Computed values

When orthorhombic Pd₄Au in Immm (biaxially strained by +0.5% in the (010) plane) is calculated with DFT (PBEsol), the atomic volume is 15.1 A^3/atom.

When tetragonal Ta₂VC₂Si in I4mm is calculated with DFT (PBEsol), the electrical resistivity at 300 K is 107.4 μΩ cm.

We ran DFT (PBEsol) on monoclinic Na₂ScMnSe₄ in P2/m and found that its E_form is -1.11 eV per atom.

When COS in R3m (at 4.5 GPa) is calculated with MACE-MPA-0+D3(BJ) (machine-learned potential) (remark: without LO-TO splitting), the highest optical phonon frequency at Γ is 2018 1/cm. When COS (R3m) is measured, the highest zone-centre phonon is 2004 cm⁻¹ (film, 65 K, infrared transmission at normal incidence).

When monoclinic InGaB₃As₅ in Cm is calculated with DFT (PBEsol), the E_form is 0.08 eV per atom.

When trigonal CsKNaP in P3̄m1 is calculated with DFT (PBEsol) (remark: doubtful: it relaxed to a cell whose proportions differ from the given one's by over 8%), the E_form is -0.27 eV per atom.

We ran HSE06 hybrid DFT on orthorhombic BeSiP₂ in Pna2₁ and found that its E_form is -0.44 eV per atom.

We ran r2SCAN meta-GGA on wurtzite boron phosphide and found that its energy difference ΔE with respect to the zincblende phase is 13.88 meV atom⁻¹.

We ran r2SCAN meta-GGA on monoclinic Rb₄HCl₂Br in P2/m (with the lattice vectors of Cs₄HCl₂Br) and found that its lowest zone-centre optic mode frequency (negative when imaginary) is 11.34 1/cm, its mean high-frequency relative permittivity is 2.215 and its mean long-wavelength refractive index is 1.488.

When triclinic RbScC₂S₄O₂ in P1̄ is calculated with DFT (PBEsol), the directionally averaged hole effective mass (harmonic mean) is 0.995 m_e, the G_Hill is 11.84 GPa, the polycrystalline Young's modulus (Hill) is 29.94 GPa, the Hill-averaged Poisson ratio is 0.264, the speed of sound (longitudinal, polycrystalline) is 3.746 km s⁻¹ and the polycrystalline transverse sound velocity is 2.120 km s⁻¹.

We ran DFT (PBEsol) on monoclinic BaSr₃Mg₂As₂P₂ in Cm and found that its m_e* is 0.39 m_e.

We ran DFT-LDA on HP-Bi2O3 in P31c and found that its calculated bandgap energy is 1.60 eV. When Bi2O3 (α, P21/c) is measured, the band gap is 2.84 eV (powder).

We ran r2SCAN meta-GGA on Ta3Rh5 in Cmmm and found that its atomic volume is 15.2 A^3/atom.

When hexagonal Be₅Ti in P6/mmm is calculated with optPBE-vdW, the bulk modulus B is 124 GPa.

We ran DFT (PBEsol) on trigonal InCuS₂ in P3m1 (remark: without LO-TO splitting) and found that its highest optical phonon frequency at Γ is 357 1/cm. Measurements on InCuS2 (I-42d) find a highest zone-centre phonon of 328 cm⁻¹ (infrared spectroscopy).

When tetragonal YPt₃P in P4mm (biaxially strained by -1% in the (001) plane) is calculated with HSE06 hybrid DFT, the atomic volume is 17.0 A^3/atom.

We ran r2SCAN meta-GGA on L12 TiPd₃ (uniaxially strained by -3% along [111]) and found that its strain-induced change in total energy is 13.05 meV atom⁻¹ and its uniaxial stress σ (positive in tension) is -9.540 GPa.

When B1 zirconium carbide (uniaxially strained by -2% along [111]) is calculated with HSE06 hybrid DFT, the atomic volume is 12.8 A^3/atom. Measurements on unstrained ZrC (Fm-3m) find a volume of 12.98 Å³/atom (298 K, diffraction).

We ran r2SCAN meta-GGA on trigonal Mg₂Hg₂Se₃Te in P3m1 (biaxially strained by +2% in the (0001) plane) and found that its atomic volume is 30.3 A^3/atom.

When tetragonal CaSc₂In₃ in P4/mmm is calculated with DFT (PBEsol), the basal-plane ρλ is 15.99 10⁻¹⁶ Ω m², the bulk resistivity × MFP, c direction is 33.16 10⁻¹⁶ Ω m² and the Hill-averaged Poisson ratio is 0.324.

We ran MACE-MPA-0 (machine-learned potential) on Ta3Ru4Cu in Pmmm (+3% uniaxial strain along [001]) and found that its strain-induced change in total energy is 9.820 meV atom⁻¹ and its uniaxial stress σ (positive in tension) is 6.792 GPa.

When L10 AuCu in P4/mmm (-0.8% uniaxial strain along [001]) is calculated with r2SCAN meta-GGA (remark: doubtful), the average Fermi velocity is 9.876 10⁵ m/s.

We ran r2SCAN meta-GGA on Zr2MgAl in Pmmm (on the lattice of Zr2ZnAl) and found that its ⟨d_NN⟩ is 2.937 Å and its ⟨d⟩ from the Mg site to its 12 NNs is 3.007 Å.

When orthorhombic Zr₂TiPt₃GeSi₂ in Imm2 is calculated with PET-OMat-S (machine-learned potential), the atomic volume is 18.7 A^3/atom.